When NaInS2 in No. 164 is calculated with WC+SOC, the calculated smallest direct gap is 1.933 eV.
When SrAg2Te2 in No. 164 is calculated with DFT-PBEsol, the calculated smallest direct gap is 0.820 eV.
We ran HISS+SOC on MgS2 in No. 58 and found that its calculated smallest direct gap is 3.680 eV.
We ran DFT (LDA) on Rb2NaTeH in No. 123 and found that its calculated smallest direct gap is 1.480 eV.
We ran DFT (r2SCAN) on Mg3V2O8 in No. 64 (+3.6% axial strain along [001] at fixed cross-section) and found that its calculated smallest direct gap is 3.680 eV. Experimentally, unstrained Mg3V2O8 (Cmce) has an optical gap of 3.85 eV (fundamental absorption boundary, optical absorption).
We ran DD-RSH-CAM on Sr2Ca2Sb2S in No. 139 and found that its calculated smallest direct gap is 1.843 eV.
We ran hybrid DFT (HSE06) on Mg3CdSe4 in No. 115 and found that its calculated smallest direct gap is 2.898 eV.
When GeSi6C7 in No. 160 is calculated with DFT (r2SCAN), the calculated smallest direct gap is 3.517 eV.
When CuHg2GaTe3S in No. 8 (+3.6% biaxial strain parallel to (001)) is calculated with hybrid DFT (HSE06), the calculated smallest direct gap is 0.715 eV, the energy relative to the unstrained cell is 11.17 meV/atom and the mean in-plane stress, positive in tension is 1.635 GPa.
When Nb2O5 in C2/m (-0.8% uniaxial strain along [100]) is calculated with DD-r2SCANH, the calculated smallest direct gap is 5.228 eV. Experimentally, unstrained Nb2O5 (orthorhombic T-phase, Pbam) has a band gap of 3.42 eV (powder, UV-vis spectroscopy).
We ran hybrid DFT (HSE06) on BaZrO3 in No. 74 and found that its calculated smallest direct gap is 4.745 eV. In experiments on BaZrO3 (cubic perovskite, Pm-3m), the smallest direct gap is 5.3 eV (Gamma-Gamma).
We ran hybrid DFT (HSE06) on Cu2TlAlS3Se in P1 and found that its calculated smallest direct gap is 1.178 eV and its hole mass (harmonic mean over directions) is 0.394 m_e.
We ran PBEsol+D3(BJ) on BaB2SnO6 in No. 148 (-0.5% biaxial strain parallel to (0001)) and found that its calculated smallest direct gap is 4.150 eV.
We ran hybrid DFT (HSE06) on BaMoSe4 in No. 88 and found that its calculated smallest direct gap is 1.277 eV.
When Al2B3N5 in No. 44 ((001) in-plane biaxial strain of +2%, no out-of-plane cell relaxation) is calculated with hybrid DFT (HSE06), the calculated smallest direct gap is 4.571 eV.
When ZnSiPSb in Cc (+0.75% biaxial strain in the (001) plane) is calculated with HISS+SOC, the calculated smallest direct gap is 1.551 eV.
When HfTiGe2O8 in I-4 (at 2 GPa) is calculated with TPSSh, the calculated smallest direct gap is 3.769 eV.
We ran HISS+SOC on Cs2CaCd2S4 in No. 12 (-2.4% uniaxial deformation along [100]) and found that its calculated smallest direct gap is 3.452 eV.
We ran hybrid DFT (HSE06) on Mg2Zn3S4Se in No. 160 and found that its calculated smallest direct gap is 2.999 eV.
When Ag2ScGaSSe3 in No. 1 is calculated with rev-vdW-DF2, the calculated smallest direct gap is 1.527 eV.
We ran HISS+SOC on MgCdZnSe3 in No. 44 and found that its calculated smallest direct gap is 2.601 eV.
When Zn2Ge2P3Sb in No. 5 is calculated with hybrid DFT (HSE06), the calculated smallest direct gap is 1.417 eV.
We ran RS-DDH on zinc blende AlAs (under +4.5% shear between [001] and [110]) and found that its calculated smallest direct gap is 2.538 eV. In the lab, unstrained AlAs (F-43m) shows a smallest direct gap of 3.02 eV.
When KLi6PO6 in No. 166 is calculated with HSE03, the calculated smallest direct gap is 5.604 eV.